compound  space group  case  theory  remark  result  measured
Ti2KCP  P4mm  -2.25% (110) biaxial strain  MACE-MPA-0 (machine-learned potential)  without LO-TO splitting  maximum zone-center phonon frequency (no LO-TO splitting) 438 1/cm  -
MoNi  P4/mmm  -  revPBE  -  calculated energy gap 0.00 eV  -
GaAlBN3  P3m1  at 4 GPa  DFT-PBE  -  average volume per atom 9.3 A^3/atom  -
WSb  P-6m2  at 10 gigapascals  DFT (LDA)  -  calculated energy gap 0.00 eV  -
Sn2SSe  P4/mmm  +0.8% uniaxial strain parallel to [100]  DFT-PBE  without LO-TO splitting  maximum zone-center phonon frequency (no LO-TO splitting) 92 1/cm  -
W  Im-3m  -  PET-OMat-S (machine-learned potential)  -  bulk modulus B0 293 GPa  bulk modulus = 311 GPa (293 K)
Al3InPd2  Fmm2  +2% biaxial strain in (100), no Poisson relaxation  DFT-PBEsol  -  density of states within about 0.2 eV of the Fermi energy 0.412 states/eV per atom; average of the two in-plane principal stresses (tension taken as positive) 4.527 GPa  -
NiPtFe6  P4/mmm  -1% uniaxial strain parallel to [100]  SevenNet-0 (machine-learned potential)  -  average volume per atom 12.3 A^3/atom  -
NbPbO3  Pm-3m  -  DFT-PBEsol  -  average volume per atom 13.1 A^3/atom  -
HgScC2  P4/nmm  -  PW91  -  average volume per atom 16.8 A^3/atom  -
VCrF6  -  sheet  DFT-HSE06  -  maximum spin magnetic moment on a single atom 2.894 μ_B  -
stannite HgCu2SiTe4  I-42m  +1.5% uniaxial strain parallel to [110]  DFT-PBE  -  average volume per atom 29.1 A^3/atom  -
ZrSe3  P21/m  ε = +1.5% along [100], all other strain components zero  GFN1-xTB (tight binding)  -  E_strained − E_unstrained 1.402 meV per atom; σ_uniaxial (tensile > 0) 1.868 GPa  -
TiAl2SrO6  P4/mmm  fixed SrAl2ZrO6 cell  HSE06+D3(BJ)-ATM  -  calculated energy gap 1.27 eV  -
Pb2SSe  R-3m  -  DFT-PBEsol  -  a-axis length 4.241 angstrom; length of lattice vector c 20.77 angstrom; mass per unit volume 8.091 g/cc; average nearest-neighbour interatomic distance 2.980 angstrom; smallest first-neighbour distance of selenium 3.038 angstrom; maximum first-shell bond length around selenium 3.038 angstrom  -
SnSiO4  P321  -  rigid-ion Morse (force field)  without LO-TO splitting  maximum zone-center phonon frequency (no LO-TO splitting) 1046 1/cm  -
Si2SnGeO8  Cmm2  -  DFT-PBEsol  -  effective mass of electrons 0.31 m_e  -
CuPt7  Fm-3m  -  PET-OMat-S (machine-learned potential)  -  bulk modulus B0 216 GPa  -
Zn5V4  I4/mmm  -1.6% (001) biaxial strain  WC  -  density of states within about 0.2 eV of the Fermi energy 0.715 states/eV per atom  -
SnGaSr  P63/mmc  -  MACE-MPA-0 (machine-learned potential)  -  ΔEf -0.56 eV per atom  -
Zr2CSn MAX phase  P63/mmc  +1.6% uniaxial strain along [11-20]  PET-MAD-S 1.6 (machine-learned potential)  -  E_strained − E_unstrained 2.545 meV per atom; σ_uniaxial (tensile > 0) 2.821 GPa  -
CuLaOSe  P4/nmm  -0.5% (110) biaxial strain  DFT-PBEsol  -  calculated lowest direct band-gap energy E_dir 1.437 eV  unstrained CuLaOSe (P4/nmm): band gap = 2.82 eV
SnCuAg2  Pm  +0.8% uniaxial strain parallel to [010]  DFT-PBE  -  density of states within about 0.4 eV of the Fermi energy 0.258 states/eV per atom; E_strained − E_unstrained 0.247 meV per atom; σ_uniaxial (tensile > 0) 0.505 GPa  -
AlAuCu2  Fm-3m  at 7.5 gigapascals  DFT-PBEsol  without LO-TO splitting  maximum zone-center phonon frequency (no LO-TO splitting) 266 1/cm  -